DFT results

- dissociative (e,2e) reaction of gas-phase Mg(OAc)$_{2}$ leading to neutral Mg(OAc) and structurally rearranged OAc⁺: ωB97M-V//ωB97X-D3(BJ) (remark: not checked against measurements) thermodynamic threshold energy at 0 K 13.29 eV
- a-InGaZnO (In:Ga:Zn = 4:1:1), O atom (bonded to 3 In and 1 Zn; to 2 In and 1 Zn without the defect; 3.84 Å from the defect) at interstitial H (charge -1; as H on metal; nearest metals In at 1.8 Å, In at 2.5 Å, In at 2.9 Å, Zn at 3.3 Å and Zn at 3.5 Å): r2SCAN (remark: not checked against measurements; a learned potential made the glass; usually not the lowest form at this charge; includes a lasting rearrangement of the glass; without the cell's charged background, about 0.2 eV higher per unit of positive charge; with the core hole its sign may differ) initial-state O 1s binding energy relative to the average for oxygen in the defect-free film -0.28 eV, initial-state ΔBE(O 1s) vs. the same atom without the defect 0.17 eV
- amorphous SiO2 of ordinary density, built by bond switching, one H2O molecule, at one cell's bottleneck, centred 2.47 Å from the nearest atom of the undisturbed glass, closest contact H to O 1.75 Å, at the transition state: r²SCAN+rVV10 (remark: the glass is a bond-switching model; a lower path may be missing) QTAIM charge of the molecule -0.03 e, longest intramolecular bond length 0.967 Å, largest shift in position of a host atom 0.19 Å, strain energy of the glass network 0.13 eV
- B segregant at the Ta-terminated Ir(111)/WC-type TaN(0001) coincidence interface, energetically preferred interstitial site, solute coverage of one atom per 1.02 nm², surface unit cells matched 16:13, relative rotation 13.9°, 2.7% and 2.7% strain on TaN: r2SCAN (remark: not checked against measurements; an idealized interface, with no sites tried inside the TaN) E$_{seg}$ vs. interstitial solute in bulk Ir (E$_{seg}$ < 0: segregation favored) -1.01 eV
- fully strained Al$_{0.25}$Ga$_{0.75}$N on (0001) GaN, Ga atom (bonded to 1 H at 1.83 Å and 4 N at 1.97 to 2.03 Å; bonded to the added H; 6.1 Å into the GaN from the interface at the Ga face (0001) of GaN) at interstitial H (charge -1; 5.5 Å into the GaN from the interface at the Ga face (0001) of GaN) in a stack: PBEsol ΔSCF on HSE06 geometries (remark: atoms' shifts narrowly missed their lab check; one small model of the interface; the alloy is an ordered stand-in) Ga 2p XPS peak shift towards higher binding energy from the mean peak position inside defect-free GaN -0.66 eV, initial-state contribution to the Ga 2p core-level shift relative to the mean line position inside defect-free GaN -0.64 eV, final-state contribution to the Ga 2p binding-energy shift relative to the mean line inside defect-free GaN -0.02 eV
- acetic acid adsorbed on amorphous HfO2 with 6.7 OH per nm², molecularly adsorbed at 0.84 per nm²: ωB97M-V//r²SCAN+rVV10 (remark: not checked against measurements; one small patch, and a learned potential made the glass) adsorption energy, negative when adsorption is favourable -1.32 eV
- gas-phase dissociative electron attachment e⁻ + MoO2(OMe) → MoO2 + OCH3⁻: PBE0-D3(BJ)//ωB97X-D3(BJ) (remark: not checked against measurements) thermodynamic threshold energy at 0 K 2.91 eV
- gaseous Hf(SH), name: (sulfanyl)hafnium: r²SCAN-D4//ωB97X-D3(BJ) (remark: not checked against measurements) vertical detachment energy (VDE) of the structurally rearranged anion 1.80 eV
- Sc/Ta co-substituted ZrO$_{2}$ (monoclinic, P21/c) with cation fractions of 6.25% and 6.25%, respectively, unstressed, disorder represented by a single Zr$_{28}$Sc$_{2}$Ta$_{2}$O$_{64}$ quasirandom cell: r²SCAN+rVV10 average QTAIM atomic charge of Sc 2.13 e, average QTAIM atomic charge of Zr 2.68 e, average QTAIM atomic charge of Ta 3.04 e, average QTAIM atomic charge of O -1.33 e
- Hf$_{0.5}$Zr$_{0.5}$O$_{2}$:Gd (Pca2₁, 6.25% cation-site substitution, 1.56% of O sites vacant for charge balance), epitaxially strained to the (001) plane of the polar phase at -1% biaxial strain, in its own lowest-energy orientation, single Hf$_{15}$Zr$_{15}$Gd$_{2}$O$_{63}$ SQS: PBEsol (remark: not checked against measurements) short lattice constant of the pseudocubic cell 5.002 Å, intermediate pseudocubic lattice constant 5.123 Å, longest pseudocubic lattice parameter 5.207 Å
- the gas-phase oxidative addition RhCl3 + HI → RhHCl3I: CCSD(T)//ωB97X-D3(BJ) (remark: the same calculation in ωB97M-V missed its lab check on transition metals' reaction enthalpies; a ground state's spin is unsure; a species has a lower, rearranged form) enthalpy of reaction at 298 K -29.1 kJ mol⁻¹
- a-InGaZnO (In:Ga:Zn = 1:3:2), Zn atom (bonded to 5 O; 3.94 Å from the defect) at interstitial H (charge +1; as a hydroxyl; nearest metals Ga at 2.5 Å, Ga at 2.6 Å, In at 2.9 Å, In at 3.3 Å and Zn at 3.5 Å): r2SCAN (remark: such values missed their lab check; a learned potential made the glass) ⁶⁷Zn NQCC (C_Q) 15.1 MHz, quadrupolar asymmetry 0.25
- CdS (space group P6$_{3}$mc, No. 186), magnesium on a cadmium site at an I2-type (0001) stacking fault, defect charge of 0: PBEsol on r²SCAN geometries (remark: not checked against measurements) ΔE$_{seg}$ (site adjacent to the fault plane, nearest position, negative = segregation favored) 0.008 eV, segregation energy at the lowest-energy site near the fault (negative = bound) 0.002 eV
- Si, N$_{\mathrm{Si}}$ center, total magnetization (μB): 1 for q = 0, 0 for q = -1: HSE06 (remark: such values missed their lab check) free-to-bound emission linewidth at 0 K (hole capture in charge state -1) 0.20 eV
- breaking of the Si-N bond by OH⁻(aq) in SiN_x modeled as the cluster Si(NH₂)₃-NHSi(OH)₃, 3 further explicit waters, etchant at 1 mol/L, associative path: ωB97M-V/SMD//B3LYP-D4 (remark: this method missed its lab check; the change with temperature is unreliable; ωB97M-V's Si-N barriers are far below those from measured etch rates) Gibbs free energy barrier at 80 °C (largest rise from the reactants or any preceding minimum) 61.2 kJ mol⁻¹, log10 of the Eyring rate constant per bond (s⁻¹) at 80 °C and 1 M etchant 3.8
- Pd$_{5}$AgP (space group P4/mmm, No. 123): r²SCAN + spin-orbit coupling (remark: not checked against measurements) S$_{F}$, summed over both spins 23.1 Å⁻², ⟨v$_{F}$⟩ 6.41 ×10⁵ m/s, DOS at E$_{F}$ 0.379 states/(eV atom)
- Zr_Co defect 0.7 Å beneath the Si-terminated (111) surface of CoSi$_{2}$: BEEF-vdW on rescaled rev-vdW-DF2 geometries (remark: the same calculation in rev-vdW-DF2 missed its lab check on pure metals; the thin clean slab is slightly more stable with its upper planes slid; reference state: a host atom moved far off its site) impurity segregation energy, E(this site) − E(same site type 3.8 Å deep) -1.05 eV
- ZrO$_{2}$:Zn (Pca2₁, 9.38% cation-site substitution, 4.69% of O sites vacant for charge balance), unstressed, disorder represented by a single Zr$_{29}$Zn$_{3}$O$_{61}$ quasirandom cell: r²SCAN+rVV10 crystal density 5.859 g/cm³, effective polar optical phonon frequency 299 cm⁻¹
- the gas-phase ion-pair formation e⁻ + Ga(O2CH)2 → Ga(O2CH)⁺ + O2CH⁻ + e⁻: r²SCAN-D4//ωB97X-D3(BJ) (remark: not checked against measurements) thermodynamic threshold energy at 0 K 8.29 eV
- cleavage of the Si(OH)-Si backbond by OH⁻ in water at a corner of the H-capped Si10 cage model of Si(111), explicit solvation by 3 extra waters, 1 molar etchant, direct channel, not via an adduct: PBE0-D3(BJ)/SMD//B3LYP-D4 (remark: this method missed its lab check; the change with temperature is unreliable; a lower path may exist) log10 of the Eyring rate constant per bond (s⁻¹) at 80 °C and 1 M etchant -0.5
- amorphous InGaZnO4, O atom (bonded to 2 In, 1 Ga and 1 Zn; 3.42 Å from the defect) at an O vacancy (charge 0; the missing O was bonded to 2 Ga and 1 Zn; nearest metals Ga at 2.3 Å, Zn at 2.7 Å, Ga at 3.1 Å, Ga at 3.2 Å and Zn at 3.5 Å): r2SCAN (remark: such values missed their lab check; a learned potential made the glass; includes a lasting rearrangement of the glass) ¹⁷O quadrupole coupling constant (C_Q) -3.34 MHz, quadrupolar asymmetry 0.82
- reaction Ru(acac)3* → Ru(CH3C(O)CC(CH3)O)(acac)2* + H* on Al-terminated RuAl(100) precovered with 1.2 acac per nm², 1.61 nm² cell, acac: acetylacetonate: harmonic transition-state theory on r²SCAN+rVV10//rev-vdW-DF2 (remark: the same calculation in rev-vdW-DF2 missed its lab check on clean surfaces' barriers; the barrier may be too high, as the path starts above the reactants' lowest state; may be too fast, as any rise to the separated fragments isn't counted) log10 k$_{fwd}$ (s⁻¹) at 200 °C -11.6, log10 k$_{fwd}$ (s⁻¹) at 300 °C -7.5, log10 k$_{fwd}$ (s⁻¹) at 400 °C -4.6
- cuprite (Cu$_{2}$O), Ru$_{\mathrm{i}}$ center: r2SCAN (remark: the guest may have taken a host atom's site) closest ruthenium–oxygen distance, charge state 0 1.98 Å
- wurtzite InN (space group P63mc), Cu on In's site: DD-RSH-CAM closest copper–nitrogen distance, charge state +2 1.88 Å, Δr(Cu) from the lattice site, q = +2 0.82 Å, closest copper–nitrogen distance, charge state 0 1.97 Å, Δr(Cu) from the lattice site, q = 0 0.42 Å
- dissociation of adsorbed BHBr into adsorbed BBr and H on Mo(321): harmonic transition-state theory on RPBE//rev-vdW-DF2 (remark: the barrier may be too low, as DFT didn't follow the whole path) log10 k$_{fwd}$ (s⁻¹) at 200 °C 10.6, log10 k$_{fwd}$ (s⁻¹) at 300 °C 11.0, log10 k$_{fwd}$ (s⁻¹) at 400 °C 11.3, log10 of the backward rate constant in site⁻¹ s⁻¹ at 300 °C and unit coverages 3.5
- O vacancy with 2 added F atoms near the amorphous Al$_{2}$O$_{3}$/amorphous InGaZnO$_{4}$ interface, 0.7 Å into the a-InGaZnO$_{4}$ from interface 2: HSE06 (remark: one site in one model; a lower structure may be missing; not checked against measurements) energy released on binding 2 free F atoms at constant charge +2 7.19 eV, E$_{b}$ relative to 2 free F atoms (positive if bound), E$_{F}$ at the VBM of a-InGaZnO$_{4}$ 7.19 eV, passivation energy gain relative to 2 free F atoms (positive = bound), for a midgap Fermi level in a-InGaZnO$_{4}$ 7.19 eV, E$_{b}$ relative to 2 free F atoms (positive if bound), E$_{F}$ at the CBM of a-InGaZnO$_{4}$ 9.72 eV
- β-Si$_{3}$N$_{4}$, O$_{\mathrm{N}}$ center, nitrogen site having 3 silicon neighbours, mean distance 1.74 Å, excess of spin-up over spin-down worth 1 μB at charge -2 and 0 μB at charge -3, charge -3 relaxed to a metastable form: HSE06 (remark: it has rearranged away from the named sites; one charge is never the lowest (negative U)) charge-state transition level (-3/-2) referenced to the VBM 4.97 eV, charge-state transition level (-3/-2) under the CBM 0.80 eV
- (2 1 0)-oriented NiAl surface (space group Pm-3m, No. 221), outer planes as cut: Al/Ni/Al/Ni at depths of 0.0/0.6/1.3/1.9 Å: RPBE//rev-vdW-DF2 (remark: not checked against measurements) workfunction 4.22 eV; vs lab value: NiAl (Pm-3m): work function = 4.8 eV (single crystal, (110) face)
- gaseous GeHMeCl2, name: dichloro(methyl)germane: ωB97M-V without VV10//ωB97X-D3(BJ) (remark: not checked against measurements) mean electronic polarisability at zero frequency 10.6 Å³
- gas-phase dissociative electron attachment e⁻ + PH(OMe) → P(OMe) + H⁻: CCSD(T)//ωB97X-D3(BJ) (remark: not checked against measurements) thermodynamic threshold energy at 0 K 2.39 eV
- gaseous Rh(MeCp)(cod)⁺, doublet, cation of: (1,5-cyclooctadiene)(methylcyclopentadienyl)rhodium: ωB97X-D3(BJ) net atomic charge of rhodium in the Hirshfeld scheme 0.42 e, MeCp Hirshfeld charge 0.25 e, Hirshfeld charge on the 1,5-cyclooctadiene ligand 0.33 e, net Hirshfeld spin population at the Rh site 0.53, sum of Hirshfeld atomic spin populations over the methylcyclopentadienyl (MeCp) ligand 0.30, Hirshfeld spin population on the 1,5-cyclooctadiene ligand 0.17
- coincidence interface of Cu(111) with two sheets of 2H-MoS2, 19:12 lattice match, 6.6° rotation, strains of -0.2% and -0.2% in MoS$_{2}$: RPBE+D4 (remark: the same calculation in r2SCAN missed its lab check; an idealized interface) work of adhesion 1.74 J m-2